Computed values

* Au4InBi in P-6m2, at 8 GPa: DFT-PBE atomic volume 19.8 A^3/atom
* monoclinic potassium chromium trifluoride, (001)-plane biaxial strain: -2.4%: DFT-PBE net spin moment 0.80 μ_B/atom
* VTaTe4 in P2/m: DFT-PBE (remark: doubtful: it includes the strain energy of another functional's geometry) ΔH_f -0.31 eV atom⁻¹
* ordered Ta0.5Nb0.5C in No. 156: DFT-PBE (remark: doubtful) mean density of states in a window of roughly ±0.4 eV centred on E_F 0.443 states/eV per atom
* ordered SnS0.5Se1.5 in No. 156: HSEsol calculated E_g 1.10 eV
* SrHfAu8Sb4 in C2/m: DFT-PBE ΔH_f -0.18 eV atom⁻¹
* orthorhombic PdSn: RPBE atomic volume 20.7 A^3/atom; vs experiment: volume 18.74 Å³/atom (diffraction)
* Ga5P2Bi3 in Imm2: DFT-PBE a-axis lattice constant 4.263 Å, b-axis lattice constant 21.64 Å, c-axis length 6.027 Å, ρ 6.198 g cm⁻³, average distance from each atom to its closest neighbor 2.536 Å, shortest Bi nearest-neighbour distance 2.724 Å
* Sb2S3, sheet, +1% biaxial strain in its plane: DFT-PBE average distance from each atom to its closest neighbor 2.499 Å, thickness d from the bottommost to the topmost atom 6.650 Å, shortest Sb nearest-neighbour distance 2.468 Å, distance from antimony to the furthest atom in its first coordination sphere 2.862 Å
* FeCl2 in R-3m: DFT (LDA) mean density of states in a window of roughly ±0.2 eV centred on E_F 0.663 states/eV per atom, mean Fermi velocity ⟨v_F⟩ 1.704 10⁵ m/s, spin polarization ratio near the Fermi energy -100 %, highest spin moment of any atom 3.558 Bohr magnetons; vs experiment: ordered moment 4.4 μB (hexagonal, for Fe, neutron diffraction)
* ordered NiTe0.5Se0.5 in No. 187: PET-OMat-S (machine-learned potential) atomic volume 16.9 A^3/atom
* TiV2NbSi8 in No. 25, (001)-plane biaxial strain: -2%: PET-OMat-S (machine-learned potential) strain energy 11.84 meV atom⁻¹, avg. in-plane stress (+ = tension) -6.982 GPa
* 1T-ZrSe2 in P-3m1, on the lattice of SnSe2: HSEsol calculated smallest direct gap 1.502 eV; vs experiment: unstrained ZrSe2 (P-3m1): smallest direct gap 1.61 eV
* CsGeI2Br in No. 47, +2% (001) biaxial strain, out-of-plane dimension fixed: DFT-PBEsol hole eff. mass (directional harmonic avg.) 0.350 mₑ, strain energy 4.459 meV atom⁻¹, avg. in-plane stress (+ = tension) 0.946 GPa
* Ti2PtNiSi4 in Pm, +1% biaxial strain in the (010) plane: DFT (r2SCAN) mean density of states in a window of roughly ±0.2 eV centred on E_F 0.562 states/eV per atom
* GaAlNP in No. 156, (0001)-plane biaxial strain: -1%: DFT (LDA) atomic volume 14.6 A^3/atom
* Y2HfGeO7 in No. 8, at 5 GPa: DFT (r2SCAN) (remark: doubtful) hole eff. mass (directional harmonic avg.) 8.710 mₑ
* TaMn2 in P63/mmc, -3% biaxial strain in the (10-10) plane: DFT-PBEsol c-axis length 7.560 Å, ρ 13.05 g cm⁻³, average distance from each atom to its closest neighbor 2.418 Å, shortest Ta nearest-neighbour distance 2.685 Å, distance from tantalum to the furthest atom in its first coordination sphere 2.962 Å, lattice strain Δd/d_0 of the (10-10) planes 3.416 %; vs experiment: unstrained TaMn2 (MgZn2 type (C14), P63/mmc): c = 7.947 Å
* MgAl in No. 221: DFT-PBE mean density of states in a window of roughly ±0.2 eV centred on E_F 0.372 states/eV per atom, energy per atom referenced to the CuPt-type structure 34.75 meV atom⁻¹
* Sr2MgReS6 in No. 225: MACE-MPA-0 (machine-learned potential) arithmetic mean of the Voigt and Reuss shear moduli 6.30 GPa, Hill-averaged Young's modulus 18.22 GPa, C11 91.87 GPa, C12 39.49 GPa, C44 0.95 GPa
* willemite-II Si3N4 in I-43d: DFT-PBEsol (remark: doubtful: it includes the strain energy of another functional's geometry) total energy with respect to the P63/m structure 81.76 meV atom⁻¹
* W2PtNi in No. 47, (001)-plane biaxial strain: +1.5%: DFT-PBEsol mean density of states in a window of roughly ±0.2 eV centred on E_F 0.797 states/eV per atom, mean Fermi velocity ⟨v_F⟩ 3.574 10⁵ m/s, avg. in-plane stress (+ = tension) 8.977 GPa
* BaSnGe3O9 in P-6c2: SCAN average electron effective mass 0.38 mₑ
* inverse perovskite La3InN, (001)-plane biaxial strain: -2%: DFT-PBEsol mean density of states in a window of roughly ±0.2 eV centred on E_F 0.511 states/eV per atom, strain energy 11.24 meV atom⁻¹, avg. in-plane stress (+ = tension) -3.537 GPa